First-principles data

Within LDA, cubic Zn₄HfTi [F-43m, No. 216] is found to have a calculated band gap of 0.00 eV.
Within vdW-DF2, monoclinic Ga₄SrS₇ [C2/c, No. 15] is found to have a calculated band gap of 1.16 eV.
Within HSE06+D3(BJ), Sb2S [P4/nmm] is found to have a calculated band gap of 0.00 eV.
Within GGA-PBEsol, orthorhombic BiNiTe [Pmn2₁, No. 31] is found to have a calculated band gap of 0.00 eV.
Within optPBE-vdW, hexagonal Ti₃Y [P6₃/mmc, No. 194] is found to have a calculated band gap of 0.00 eV.
trigonal Ir₂HfSc₂ [P-3m1, No. 164] was studied in HSEsol, where its calculated band gap equals 0.00 eV.
ZnC4H4O4 [C2] was studied in optB86b-vdW, where its calculated band gap equals 4.98 eV.
orthorhombic Cu₅Ta [Cmmm, No. 65] was studied in r2SCAN+rVV10, where its calculated band gap equals 0.00 eV.
tetragonal Ga₃MgCa [I-4m2, No. 119] was studied in HSE06, where its calculated band gap equals 0.00 eV.
monoclinic ZrScN₂ [C2/m, No. 12] was studied in r²SCAN, where its calculated band gap equals 0.00 eV.
Al5P2As2Sb [Imm2] was studied in HSE06, where its calculated band gap equals 1.61 eV.
tetragonal PdCoNb₄Ti₆ [I4/mmm, No. 139] ((110)-plane biaxial strain: +1.5%) was studied in HSE06, where its calculated band gap equals 0.00 eV.
Within GGA-PBEsol, Ta2O5 [Cmmm] (+2.4% biaxial strain in the (010) plane, other dimensions held) is found to have a calculated band gap of 1.98 eV. Experimentally, unstrained Ta2O5 (phase not stated) has a band gap of 4.2 eV (300 K).
hexagonal CuPtBa [P-6m2, No. 187] was studied in rSCAN, where its calculated band gap equals 0.00 eV.
Within r2SCANh, CsKS [F-43m] is found to have a calculated band gap of 2.91 eV.
Within PBEsol+DMFT, monoclinic Ag₂LiPd₃O₆ [P2/m, No. 10] is found to have a calculated band gap of 0.00 eV.
tetragonal AuTi₃ [P4/mmm, No. 123] (cell parameters taken from Ti₃Cu) was studied in r²SCAN, where its calculated band gap equals 0.00 eV. Experimentally, unstrained AuTi3 (A15, Pm-3n) has a band gap of 0 eV (a metal, no gap).
monoclinic GaInAs₂ [Cm, No. 8] was studied in r²SCAN, where its calculated band gap equals 0.31 eV. In the lab, Ga0.5In0.5As (alloy) shows a band gap of 0.8 eV (polycrystal, 100 K, direct, n = 5e16 to 2.5e18 cm-3, photoconductivity).
Zr3RhCu2Al3 [P-62m] was studied in rMS-RPBEl, where its calculated band gap equals 0.00 eV.
tetragonal GeSiC₂ [P-4m2, No. 115] ((001)-plane biaxial strain: +2.4%) was studied in PBE0, where its calculated band gap equals 3.37 eV.
Within TM, YTiNO2 [I212121] is found to have a calculated band gap of 1.51 eV.
MgTl2SiTe4 [I-42m] (+3% uniaxial strain along [100]) was studied in HSE06, where its calculated band gap equals 1.18 eV.
Within WC, Li2MgBr2Cl2 [Cmmm] is found to have a calculated band gap of 5.06 eV.
Within HSE06, trigonal Ca₂SrS₃ [P-3m1, No. 164] is found to have a calculated band gap of 3.40 eV.
tetragonal Pb₂TiBaO₆ [P4mm, No. 99] was studied in PBEsol0, where its calculated band gap equals 2.23 eV.
tetragonal ZnNi₂Pd [P4/mmm, No. 123] was studied in HSE06, where its calculated band gap equals 0.00 eV.
Within MS1, MgCN2 [I-42d] is found to have a calculated band gap of 4.63 eV.
Within r²SCAN, hexagonal AlB₂ (aluminium diboride) [P6/mmm, No. 191] (-1.2% axial strain in the [11-20] direction) is found to have a calculated band gap of 0.00 eV.
Within HSE06+D3(BJ), trigonal WSSe [P-3m1, No. 164] ((0001)-plane biaxial strain: -2.4%) is found to have a calculated band gap of 1.45 eV. Experimentally, WSSe (P3m1) has an optical gap of 1.84 eV (film, 1 layer, photoluminescence band centre).
Within DD-RSH-CAM, TeO3 [Pnna] is found to have a calculated band gap of 4.84 eV. When TeO3 (VF3-type rhombohedral (phase I, beta-TeO3), R-3c) is measured, the band gap is 3.25 eV (powder).
rhombohedral Mg₅SSeTe₃ [R3m, No. 160] (+0.8% axial strain in the [0001] direction) was studied in evGW0@r2SCAN, where its calculated band gap equals 3.19 eV.
Within optB88-vdW, orthorhombic Ti₂PbSrO₆ [Pmm2, No. 25] is found to have a calculated band gap of 2.16 eV. Experiment gives Pb0.5Sr0.5TiO3 (alloy) an optical gap of 3.55 eV (film).